{"formula": "RbMgInF4", "sg": "I4mm, no. 107", "xc": "HSE06", "calculated band gap [eV]": 4.14}
{"formula": "NbBTe", "sg": "R-3m, no. 166", "xc": "HSE06+D3(BJ)", "remark": "without LO-TO splitting", "highest zone-center phonon frequency [cm-1]": 662}
{"formula": "KH2I", "sg": "P21/m, no. 11", "xc": "rVV10", "remark": "doubtful", "hole mass (harmonic mean over directions) [m_e]": 1.308}
{"formula": "LuScAl2O6", "sg": "R3, no. 146", "xc": "WC", "mean electron effective mass [m_e]": 3.86}
{"formula": "NbRuIrCo", "sg": "Pmmm, no. 47", "xc": "r²SCAN", "electron-phonon coupling constant λ": 0.372, "electrons' mean free path at 300 K [nm]": 8.213}
{"formula": "HfVTa4Nb4", "sg": "P-1, no. 2", "xc": "PBEsol", "mean distance from Hf to its 14 nearest neighbours [Å]": 3.019}
{"formula": "V2Sn", "sg": "I4/mmm, no. 139", "case": "-2% isotropic strain within the (100) plane", "xc": "r²SCAN", "remark": "without LO-TO splitting", "highest zone-center phonon frequency [cm-1]": 275}
{"formula": "TiAl2Si", "sg": "I-4m2, no. 119", "case": "using the ZrAl2Si cell parameters", "xc": "TPSS", "density of states within about 0.2 eV of the Fermi level [states/eV per atom]": 0.296, "mean Fermi velocity [10⁵ m/s]": 2.871}
{"formula": "Sr2As2O2Te3", "sg": "C2/m, no. 12", "xc": "SevenNet-l3i5 (machine-learned potential)", "formation energy [eV/atom]": -1.30}
{"formula": "CsKCdS2", "sg": "P3m1, no. 156", "xc": "PET-MAD-S 1.6 (machine-learned potential)", "remark": "without LO-TO splitting", "highest zone-center phonon frequency [cm-1]": 286}
{"formula": "ScMg3AlO6", "sg": "R3m, no. 160", "xc": "rigid-ion Morse (force field)", "shear modulus (Hill average) [GPa]": 50.84, "Young's modulus (Hill average) [GPa]": 137.8, "elastic constant C11 [GPa]": 230.3, "elastic constant C12 [GPa]": 135.0, "elastic constant C13 [GPa]": 109.2, "elastic constant C33 [GPa]": 266.0}
{"formula": "Sr2PdLiN", "sg": "P4/mmm, no. 123", "xc": "HSE06", "elastic constant C44 [GPa]": 21.98, "Poisson's ratio (Hill average)": 0.231, "longitudinal speed of sound in a polycrystal [km/s]": 4.428, "transverse speed of sound in a polycrystal [km/s]": 2.619, "elastic Debye temperature [K]": 310.2}
{"formula": "Hf2TaAl", "sg": "P4/mmm, no. 123", "xc": "PBEsol", "remark": "without LO-TO splitting", "highest zone-center phonon frequency [cm-1]": 293}
{"formula": "Cd3Hg2S4Te", "sg": "Imm2", "case": "at 2 GPa", "xc": "PET-MAD-S 1.6 (machine-learned potential)", "volume [Å³/atom]": 26.5}
{"formula": "Y2ZnGeN4", "sg": "I-4, no. 82", "xc": "PET-OMAD-S (machine-learned potential)", "remark": "without LO-TO splitting", "highest zone-center phonon frequency [cm-1]": 653}
{"formula": "indium(III) nitride (InN)", "sg": "P-6m2, no. 187", "xc": "HSE06", "volume [Å³/atom]": 12.9, "measured": "InN (P63mc): volume 15.39 Å³/atom (diffraction)"}
{"formula": "CaY2S3O", "sg": "Cm, no. 8", "xc": "r2SCAN+D3(BJ)-ATM", "mean electronic relative permittivity": 4.721, "long-wavelength refractive index (mean over directions)": 2.173}
{"formula": "MgBeGe2P4", "sg": "I-4", "xc": "PET-OMAD-S (machine-learned potential)", "formation energy [eV/atom]": -0.24}
{"formula": "BaGa3Al", "sg": "I4mm", "xc": "r²SCAN", "formation energy [eV/atom]": -0.45}
{"formula": "CdZnAl4O8", "sg": "R3m, no. 160", "xc": "HSE06", "highest zone-centre vibration of the computed cell [cm⁻¹]": 849.6}
{"formula": "triniobium aluminide (Nb3Al)", "sg": "P4/mmm, no. 123", "xc": "HSE06", "volume [Å³/atom]": 17.3}
{"formula": "LiRuSb2O6", "sg": "R3, no. 146", "case": "using the LiRuBi2O6 cell parameters", "xc": "PBEsol", "density of states within about 0.2 eV of the Fermi level [states/eV per atom]": 0.407}
{"formula": "Sc2O2Se", "sg": "P-3m1", "xc": "PBEsol", "volume [Å³/atom]": 14.1}
{"formula": "SnSe2", "sg": "I-42d", "xc": "HSE06", "volume [Å³/atom]": 33.5, "measured": "SnSe2 (P-3m1): volume 25.73 Å³/atom (diffraction)"}